In₄As₂PSb in #82 ((001) in-plane biaxial strain of -1%) was studied in r²SCAN, where its V/N equals 29.1 Å3/atom.
AuAg in I41/amd was studied in LDA, where its V/N equals 16.5 Å3/atom.
CaO4Br2 in Ccce was studied in PBEsol+D3(BJ) (remark: doubtful: it relaxed to a cell whose proportions differ from the given one's by over 8%), where its V/N equals 14.4 Å3/atom.
Ag₄Zn₂Si₂Se₃S₅ in #1 was studied in r²SCAN, where its V/N equals 22.1 Å3/atom.
spinel Ni₂GeO₄ was studied in PET-OMat-S (machine-learned potential), where its V/N equals 10.3 Å3/atom.
Within HSE06, SrZnOTe in #186 is found to have a V/N of 23.6 Å3/atom.
Y₃AuZn₂ in #164 was studied in SOGGA, where its V/N equals 21.8 Å3/atom.
Within r²SCAN, CsAgF₅ in #12 is found to have a V/N of 17.9 Å3/atom.
PtAuAg₂ in #160 was studied in r²SCAN, where its V/N equals 16.6 Å3/atom.
Within PBEsol, Zn₃CdIn₂P₂N₈ in #1 is found to have a V/N of 11.9 Å3/atom.
In₃GaP₂Sb₂ in #160 ((0001) in-plane biaxial strain of +1.2%) was studied in HSE06, where its V/N equals 29.2 Å3/atom.
Sb2N2TeSe in P-1 was studied in rVV10, where its V/N equals 33.0 Å3/atom.
Within r²SCAN, LiLaAg₂P₂ in #164 is found to have a V/N of 18.8 Å3/atom.
Within HSE06, MnP-type NiGe ((010) in-plane biaxial strain of -0.8%) is found to have a V/N of 13.1 Å3/atom. Experimentally, unstrained NiGe (Pnma) has a volume of 13.40 Å³/atom (diffraction).
K3AlGa2O6 in C2/m was studied in PBEsol, where its V/N equals 11.7 Å3/atom.
Within LDA, CSi₃ in #115 is found to have a V/N of 14.3 Å3/atom.
WNb₅ in #12 was studied in SG4, where its V/N equals 17.1 Å3/atom.
Within PBEsol, B₂NP in #156 ((101̄0) in-plane biaxial strain of +1%) is found to have a V/N of 8.8 Å3/atom.
Within LDA, Mg2Y in P6/mmm is found to have a V/N of 24.4 Å3/atom. In the lab, Mg2Y (P63/mmc) shows a volume of 25.65 Å³/atom (diffraction).
Within PBEsol, GaPOS3 in P1 is found to have a V/N of 20.5 Å3/atom.
TaTiW₃ in #107 was studied in r²SCAN+rVV10, where its V/N equals 16.1 Å3/atom.
Within TM, HfFeIrTl in F-43m is found to have a V/N of 16.1 Å3/atom.
AgScPbO4 in I-4 was studied in PBEsol (remark: doubtful: it relaxed to a cell whose proportions differ from the given one's by over 8%), where its V/N equals 18.1 Å3/atom.
MoCo3Si4 in R3 was studied in LDA, where its V/N equals 11.5 Å3/atom.